Calculated properties

Within PBE, VNCl (Cmmm, orthorhombic) is found to have a net moment of 0.18 μB/atom.

Within MS2, NiZn (P4/mmm, tetragonal) (on the lattice of PdZn) is found to have a net moment of 0.00 μB/atom.

Within PBEsol, MnCoS₂ (R3̄m, rhombohedral) (-2% uniaxial strain along [0001]) is found to have a net moment of 1.11 μB/atom.

tetragonal SRO327 was studied in optB88-vdW, where its net moment equals 0.31 μB/atom.

Bi₂MnAlO₆ (R3, rhombohedral) was studied in WC, where its net moment equals 0.40 μB/atom.

Cr₄Hf₂Si₅ (Ibam, orthorhombic) was studied in PBE, where its net moment equals 0.00 μB/atom.

Li₂CoCl₄ (Cmmm, orthorhombic) (+1.5% uniaxial strain along [010], other dimensions held) was studied in PBEsol, where its net moment equals 0.43 μB/atom. In the lab, unstrained Li2CoCl4 (Cmmm) shows a saturation moment per atom of 0.34 μB (powder, in a saturating field, 2.5 K, SQUID magnetisation at 70 kOe).

Within rev-vdW-DF2, Cu₃Fe₃SSe₅ (P3m1, trigonal) is found to have a net moment of 0.62 μB/atom.

Fe6PtPd (P4/mmm) (+2.4% shear strain between [100] and [001]) was studied in PBEsol, where its net moment equals 2.07 μB/atom.

Within r2SCAN, cubic lanthanum orthoferrite is found to have a net moment of 0.81 μB/atom. When LaFeO3 (orthorhombic perovskite, Pnma) is measured, the saturation moment per atom is 0.0088 μB (single crystal, in a saturating field, weak ferromagnetic moment of canted antiferromagnet).

FePtNi₂ (P6̄m2, hexagonal) (+2.4% uniaxial strain along [1-100]) was studied in LAK, where its net moment equals 1.18 μB/atom.

Within rev-vdW-DF2, VSnS4 (P-3m1) (+1% uniaxial strain along [1-100]) is found to have a net moment of 0.17 μB/atom.

Cr₁₁Mn₄Ge₅ (R3̄m, rhombohedral) was studied in PBE, where its net moment equals 1.00 μB/atom.

CoRh (P2₁/m, monoclinic) (on the lattice of CoFe) was studied in RPBE, where its net moment equals 1.20 μB/atom.

Ni₃Al₂ (P4/mmm, tetragonal) (+0.75% biaxial strain in the (001) plane) was studied in PBEsol, where its net moment equals 0.02 μB/atom.

Within PBEsol, MnFeTe₂ (P3̄m1, trigonal) is found to have a net moment of 1.19 μB/atom.

Within r2SCAN, VNb2O7 (Cm) is found to have a net moment of 0.10 μB/atom.

Within mBJ, Mn₂ZrTiO₆ (R3, rhombohedral) (+3.6% biaxial strain in the (0001) plane) (remark: not the ground state) is found to have a net moment of 1.00 μB/atom.

Co₅Ag₆Au (P3m1, trigonal) was studied in PBE, where its net moment equals 0.74 μB/atom.

Within PBE, B2 MnNi (+2.4% biaxial strain in the (110) plane) (remark: not the ground state) is found to have a net moment of 0.00 μB/atom.

Within PBE+U, Tl₄MnO₄ (P1̄, triclinic) is found to have a net moment of 0.00 μB/atom.

Within LDA, GdRh3B (Pm-3m) (+3% shear strain between [110] and [001]) is found to have a net moment of 1.38 μB/atom. When unstrained GdRh3B (cubic perovskite, Pm-3m) is measured, the saturation moment per atom is 1.374 μB (ceramic, 2 K, isothermal magnetisation).

Fe₇Pd (Cmmm, orthorhombic) (+2% uniaxial strain along [100]) was studied in r2SCAN, where its net moment equals 2.42 μB/atom.

Within PBE, Ti2NbCo2Al3 (Pmm2) (-2.4% uniaxial strain along [100]) is found to have a net moment of 0.13 μB/atom.